{"compound": "NiPd4Al5", "space_group": "P4/mmm", "method": "HSE06", "N(E) within ~0.2 eV of EF [states/eV per atom]": 0.252}
{"compound": "Sn2SiGe5", "space_group": "No. 8", "method": "r2SCAN", "maximum phonon frequency at Γ (simulation cell) [1/cm]": 378.5, "formation energy referenced to the Cm phases of SnSi3 and SnGe3 [meV atom⁻¹]": -2.583}
{"compound": "Rb7LiO4", "space_group": "No. 215", "method": "LDA", "theoretical VBM–CBM gap [eV]": 1.25}
{"compound": "Nb2PtNi", "space_group": "No. 139", "method": "WC", "N(E) within ~0.2 eV of EF [states/eV per atom]": 0.749, "Fermi velocity averaged over the Fermi surface [10⁵ m/s]": 4.962}
{"compound": "Al2In2N2PAs", "space_group": "No. 25", "system": "+1% isotropic strain within the (100) plane", "method": "r2SCAN", "remark": "without LO-TO splitting", "highest Γ-point phonon frequency [1/cm]": 544}
{"compound": "cristobalite-type AlPO4", "space_group": "No. 82", "system": "-1% isotropic strain within the (001) plane", "method": "r²SCAN+rVV10", "theoretical VBM–CBM gap [eV]": 6.54, "experiment": "unstrained AlPO4 (phase not stated): optical gap 8.1 eV"}
{"compound": "CsTiO6Cl", "space_group": "No. 149", "system": "(0001) plane strained biaxially by +2.4%, remaining dimensions unchanged", "method": "r2SCAN", "lowest optical phonon frequency at Γ (imaginary shown as negative) [1/cm]": 56.58, "average high-frequency dielectric constant": 3.647, "zero-frequency electronic refractive index (directional average)": 1.910}
{"compound": "HfVPtS6", "space_group": "No. 156", "method": "HSE06", "magnetic moment per atom [μB per atom]": 0.11}
{"compound": "Zr4CuPd3Al4", "space_group": "No. 10", "method": "SevenNet-l3i5 (machine-learned potential)", "E_f [eV/atom]": -0.67}
{"compound": "SiTe", "space_group": "No. 36", "method": "optB88-vdW", "remark": "without LO-TO splitting", "highest Γ-point phonon frequency [1/cm]": 477}
{"compound": "CsPbInCl6", "space_group": "No. 149", "method": "HSE06+BSE", "binding energy E_bind of the lowest momentum-direct exciton [eV]": 1.328, "lowest dipole-allowed exciton energy [eV]": 3.441, "RI at 589 nm (incl. excitons)": 1.895}
{"compound": "VTaC", "space_group": "No. 160", "method": "SevenNet-l3i5 (machine-learned potential)", "average volume per atom [A^3/atom]": 12.7}
{"compound": "GeSi2", "space_group": "P-3m1", "system": "-0.5% biaxial strain in the (0001) plane", "method": "r2SCAN", "εzz (z normal to the (0001) plane) [%]": 0.183}
{"compound": "MgCdSe2", "space_group": "Pmn21", "method": "SCAN+rVV10", "E_f [eV/atom]": -0.97}
{"compound": "BeHgZn2S4", "space_group": "No. 160", "method": "mBEEF", "theoretical VBM–CBM gap [eV]": 1.59}
{"compound": "Ag2ZnI4", "space_group": "No. 82", "method": "HISS+SOC", "effective mass of electrons [m₀]": 0.25}
{"compound": "CaCdSe2", "space_group": "No. 166", "method": "PBEsol", "E_f [eV/atom]": -1.23}
{"compound": "TaRh", "space_group": "No. 123", "method": "r²SCAN+rVV10", "E_f [eV/atom]": -0.50}
{"compound": "La3YO6", "space_group": "No. 156", "method": "PBEsol", "remark": "without LO-TO splitting", "highest Γ-point phonon frequency [1/cm]": 537}
{"compound": "Ca2Al7GaO14", "space_group": "No. 1", "method": "PBEsol", "E_f [eV/atom]": -2.96}
{"compound": "Ti2Mo2Se5Te3", "space_group": "P3m1", "system": "+2% biaxial strain in the (0001) plane", "method": "rVV10", "N(E) within ~0.4 eV of EF [states/eV per atom]": 0.412, "elastic strain energy [meV atom⁻¹]": 7.164, "mean in-plane normal stress in the tension-positive convention [GPa]": 2.491}
{"compound": "Sn2STe", "space_group": "No. 166", "system": "external pressure of 2 GPa", "method": "rVV10", "remark": "without LO-TO splitting", "highest Γ-point phonon frequency [1/cm]": 162}
{"compound": "BaLa2ZnO5", "space_group": "No. 140", "method": "SevenNet-l3i5 (machine-learned potential)", "average volume per atom [A^3/atom]": 15.7, "experiment": "volume 15.37 Å³/atom (diffraction)"}
{"compound": "ZnAlAsSe", "space_group": "R3m", "system": "-0.5% biaxial strain in the (0001) plane", "method": "PBEsol on HSE06 bands+SOC", "electron mobility averaged over all directions at 300 K [cm²/(V s)]": 1051, "directionally averaged electron mobility in the plane of the applied strain at T = 300 K [cm²/(V s)]": 987.2, "μe at 300 K (⊥ strained plane) [cm²/(V s)]": 1179, "orientation-averaged mobility of holes at 300 K [cm²/(V s)]": 150.6, "average hole mobility in the strained plane at 300 K [cm²/(V s)]": 198.9, "hole mobility perpendicular to the strained plane at 300 K [cm²/(V s)]": 54.02}